First-principles data

compound  symmetry  case  lab value  theory  remark  result
SrMgCu2  R-3m, rhombohedral  -  -  MACE-MPA-0 (machine-learned potential)  without LO-TO splitting  highest zone-center phonon 275 cm-1
KAg3SnSe4  P-43m, cubic  -  -  GAM  -  formation energy -0.31 eV/atom
As4O7  P-1, triclinic  -  -  DFT-LDA  -  hole mass (harmonic mean over directions) 1.312 m_e
MgCd2ZnO4  Cm  -  -  DFT (PBEsol)  -  hole mass (harmonic mean over directions) 0.306 m_e; shear modulus (Hill average) 27.20 GPa; Young's modulus (Hill average) 75.68 GPa; Poisson's ratio (Hill average) 0.391; longitudinal speed of sound in a polycrystal 5.161 km/s; transverse speed of sound in a polycrystal 2.183 km/s
RbCdAs  P4/nmm  on the lattice of KCdAs  -  r2SCANh  -  calculated smallest direct gap 1.289 eV
ordered Cd0.5Hg0.5Se  P3m1, trigonal  3 + 3 superlattice  -  r2SCAN meta-GGA  -  density 6.689 g/cm³; mean distance to the nearest neighbour 2.665 Å; lattice constant a 4.356 Å; lattice constant c 21.34 Å; mean distance from Cd to its 4 nearest neighbours 2.660 Å; mean distance from Hg to its 4 nearest neighbours 2.675 Å
γ′-trinickel aluminide  -  +1.6% biaxial strain in the (001) plane, other dimensions held  unstrained Ni3Al (cubic Cu3Au type (L1_2), Pm-3m): ordered moment 0.075 μB (for Ni, magnetisation)  MS0  -  density of states within about 0.2 eV of the Fermi level 0.379 states/eV per atom; mean Fermi velocity 3.518 10⁵ m/s; spin polarisation near the Fermi level -46.78 %; largest spin moment on one atom 0.406 μB; energy relative to the unstrained cell 7.938 meV/atom; mean in-plane stress, positive in tension 6.845 GPa
PtAuCuZn  Pmmm, orthorhombic  -  -  rMS-RPBEl  -  density of states within about 0.2 eV of the Fermi level 0.189 states/eV per atom; mean Fermi velocity 7.627 10⁵ m/s